When alpha-Ti (+1% uniaxial strain along [11-20]) is calculated with TM, the V/N is 17 Å³ per atom. Measurements on unstrained Ti (P63/mmc) find a volume of 17.64 Å³/atom (diffraction).